Computed values

According to DFT (PBEsol), Ga4NP2As (space group Cm) (remark: without LO-TO splitting) has a highest Γ-point phonon frequency of 560 cm-1. According to DFT (PBEsol), MgCdZnS3 (space group Cm) has a bulk modulus of 65 GPa. According to SevenNet-0 (machine-learned potential), Ag2SO2 (space group Fdd2) has a highest Γ-point phonon frequency of the simulation cell of 448.7 cm-1. According to hybrid DFT (HSE06), Rb5HBr3F (space group Cm) has a bulk modulus of 12 GPa. At the HISS level, CdZn2Se3 (space group I212121) (remark: doubtful: it includes the strain energy of another functional's geometry) shows an E_mix (ref. ZnSe and CdSe, both P6222) of 14.54 meV/atom. In experiments on LiAlO2 (P41212), the volume is 10.52 Å³/atom (diffraction). According to PET-OMAD-S (machine-learned potential), LiAlO2 (space group P3m1) has a cell volume per atom of 9 Å³/atom. At the HISS+SOC level, Pd2YLa (space group P4/mmm) shows a computed band gap E_g of 0.0 eV. According to DFT (r2SCAN), TiZnN2 (space group I-42d) (remark: without LO-TO splitting) has a highest Γ-point phonon frequency of 771 cm-1. According to DFT (LDA), Li2CdI4 (space group P-42m) has a cell volume per atom of 33 Å³/atom. According to BEEF-vdW, Cu2Mo (space group I4/mmm) has a DOS within ~0.2 eV of E_F of 0.657 states/eV per atom, an average band velocity magnitude at E_F of 5.104 10⁵ m/s, a polycrystalline shear modulus in the Voigt-Reuss-Hill approximation of 59.60 GPa, an E_VRH of 159.4 GPa, an elastic stiffness constant C11 of 257.4 GPa and an elastic stiffness constant C12 of 110.9 GPa. At the DFT (r2SCAN) level, Al3PdSr (space group I4mm) shows a bulk resistivity at room temperature of 14 μΩ cm. At the DFT (r2SCAN) level, Ga4SiO8 (space group C2/m) ((001) in-plane biaxial strain of +3%) shows a strain energy of 20.61 meV/atom and a mean in-plane stress σ_∥ (positive = tensile) of 10.29 GPa. At the DFT (r2SCAN) level, Sn2ZnBeN4 (space group I-4) shows a computed band gap E_g of 1.0 eV. At the HSEsol+SOC level, AgV3Hf2 (space group R-3m) shows a computed band gap E_g of 0.0 eV. At the DFT (PBEsol) level, InBN2 (space group P-4m2) ((110) in-plane biaxial strain of +0.75%) shows a frequency of the lowest Γ-point optical mode (negative values denote imaginary frequencies) of 239.2 cm-1, a mean κ_lat (T = 300 K) of 36.07 W/(m K), an in-plane (⊥ c) lattice thermal conductivity at 300 K of 39.30 W/(m K), a c-axis lattice thermal conductivity at 300 K of 29.60 W/(m K) and an isotopically pure lattice thermal conductivity κ_pure at 300 K, averaged over x, y and z of 36.38 W/(m K). According to DFT (r2SCAN), AlBPSb (space group P3m1) ((0001) in-plane biaxial strain of +2%) has a computed direct band gap of 1.085 eV.